formula & space group & case & functional & atomic volume [Å3/atom] & observed \\
\hline
InGaAs2 & Pmc21 & - & DFT (r2SCAN) & 26 & - \\
Pb$_{2}$CSi & P-4m2 & - & DFT-LDA & 23 & - \\
CrMnN$_{2}$F$_{2}$ & Cmmm & m/n superlattice, m = 1, n = 1 & DFT (PBEsol) & 11 & - \\
HfSiO$_{4}$ & F-43m & - & SevenNet-l3i5 (machine-learned potential) & 23 & HfSiO4 (I41/amd): volume 10.73 Å³/atom (diffraction) \\
cadmium sulfate & Cmcm & - & MACE-MPA-0 (machine-learned potential) & 14 & CdSO4 (Pmn21): volume 12.12 Å³/atom (diffraction) \\
Hf5Nb & Cm & - & PET-OMAD-S (machine-learned potential) & 21 & - \\
Cu2RhNiAl4 & Pmm2 & - & DFT (r2SCAN) & 13 & - \\
SbAlNAs & P3m1 & - & DFT (PBE) & 21 & - \\
Zn4Se2TeS & Pm & 2 + 2 superlattice & optB88-vdW & 25 & - \\
trigonal ordered CdTe0.25S0.25Se0.5 & P3m1, No. 156 & superlattice with 2/2 periodicity & Stillinger-Weber (force field) & 28 & - \\
PdFeCoNi & Pmmm & - & MACE-MPA-0 (machine-learned potential) & 13 & - \\
NbZrN$_{2}$ & C2/m & - & DFT (r2SCAN) & 11 & - \\
ordered Sn$_{0.25}$Ge$_{0.75}$ & Pmn2$_{1}$ & - & DFT (PBE) & 27 & - \\
Pb2Sn2Se2TeS & P4/mmm & 1 + 1 superlattice & DFT-LDA & 27 & - \\
ZrSnS2TeSe & P3m1 & 2 + 2 superlattice & PBE+D3(BJ) & 25 & - \\
NbTiSi$_{2}$ & Immm & - & DFT (PBE) & 15 & - \\
Co$_{3}$Mn & Pm-3m & - & SevenNet-l3i5 (machine-learned potential) & 11 & - \\
Co$_{2}$Ru$_{4}$WMo & P-6m2 & m/n superlattice, m = 1, n = 1 & DFT (PBE) & 14 & - \\
Zn$_{2}$Mg$_{2}$S$_{3}$Se & Cm & m/n superlattice, m = 2, n = 2 & DFT (PBE) & 22 & - \\
WGe2 & I4/mmm & - & DFT (PBE) & 15 & - \\
GaLiS$_{2}$ & P-3m1 & - & PBE+D3 & 16 & GaLiS2 (Pna21): volume 20.01 Å³/atom (diffraction) \\
Ni2Pt2GeSi3 & Pm & 2 + 2 superlattice & DFT (PBEsol) & 14 & - \\
TaZrN$_{2}$ & C2/m & - & DFT (r2SCAN) & 11 & - \\
MgSiO3 & C2/m & - & rigid-ion Morse (force field) & 9 & MgSiO3 (Pbca): volume 10.39 Å³/atom (diffraction) \\